Within r2SCAN+rVV10, Cs2SiTeS2 (C2/m) is found to have a hole effective mass along b of 0.67 m_0, a hole mass m_h at 18 degrees from [101] of 2.4 m_0 and a hole mass m_h at 6 degrees from [10−1] of 10 m_0. Within r2SCAN+U, SrMn2O4 (Pbcm) is found to have a m*_h,a of 5.3 m_0, a hole effective mass along b of 10 m_0 and an effective hole mass along the crystallographic c axis of 33 m_0. (NH3)2·H2O (P21/c) was studied in r2SCAN+rVV10, where its hole effective mass along b equals 1.6 m_0 and its valence-band hole effective mass at an angle of 14° to a equals 11 m_0. Within r2SCAN+rVV10, Mg3Sb2 (R-3c) is found to have an in-plane (ab) hole effective mass of 1.5 m_0 and an effective hole mass along the crystallographic c axis of 0.14 m_0. Experimentally, Mg3Sb2 (P-3m1) has a hole mass of 0.9 m_e (single crystal, in the basal plane, 20 K, ARPES band curvature along Gamma-K) and a hole mass of 0.16 m_e (single crystal, along c, 20 K, ARPES band curvature along Gamma-A). Within r2SCAN+rVV10, C9H6O3W (P21/m) is found to have a hole effective mass along b of 15 m_0, a hole effective mass m_h* at 19° from the (100) normal of 16 m_0 and a hole band mass in a direction inclined at 19° to [001] of 21 m_0. Tl3Pu2TiS6 (C2/m) was studied in DFT-r2SCAN, where its hole mass m_h at 7 degrees from [101] equals 3.6 m_0, its hole effective mass along b equals 5.5 m_0 and its effective mass of holes in the [10−1] direction equals 14 m_0. Tl3Cd2F7 (I4/mmm) was studied in DFT-r2SCAN, where its in-plane (ab) hole effective mass equals 2.0 m_0 and its effective hole mass along the crystallographic c axis equals 11 m_0. Within DFT-r2SCAN, YCrSe3 (Pnma) is found to have a hole effective mass along b of 0.35 m_0, a m*_h,a of 0.40 m_0 and an effective hole mass along the crystallographic c axis of 1.5 m_0. Within DFT-r2SCAN, SrPd2P3 (P21/c) is found to have a hole effective mass along b of 0.24 m_0, a hole effective mass m_h* at 5° from the (100) normal of 0.37 m_0 and a hole band mass in a direction inclined at 5° to [001] of 3.6 m_0. Cs2Li2GeCl6 (C2/m) was studied in r2SCAN+rVV10, where its hole band mass in a direction inclined at 4° to [001] equals 1.1 m_0, its hole effective mass along b equals 1.6 m_0 and its hole effective mass m_h* at 4° from the (100) normal equals 15 m_0. chalcopyrite LiInTe2 (I-42d) was studied in r2SCAN+rVV10, where its in-plane (ab) hole effective mass equals 0.74 m_0 and its effective hole mass along the crystallographic c axis equals 0.66 m_0. C13H13BrCuN2O2 (P-1) was studied in r2SCAN+rVV10, where its valence-band hole effective mass at an angle of 12° to a equals 27 m_0. Within r2SCAN+rVV10, C6H5K2NaO7 (P-1) is found to have a valence-band hole effective mass at an angle of 19° to a of 3.5 m_0 and a hole mass m_h at 6 degrees from [10−1] of 9.0 m_0. CaPb4S5 (Immm) was studied in r2SCAN+rVV10, where its hole effective mass along b equals 0.20 m_0, its m*_h,a equals 0.23 m_0 and its effective hole mass along the crystallographic c axis equals 0.40 m_0. Within r2SCAN+rVV10, SrSeS2 (C2/c) is found to have a hole mass m_h at 3 degrees from [10−1] of 1.5 m_0, a hole effective mass along b of 1.8 m_0 and a hole mass m_h at 4 degrees from [101] of 4.2 m_0. Pb2VO2(SeO3)2Cl (P21) was studied in DFT-r2SCAN, where its hole effective mass along b equals 2.6 m_0, its valence-band hole effective mass at an angle of 2° to a equals 3.7 m_0 and its hole effective mass m_h* at 2° from the (001) normal equals 21 m_0.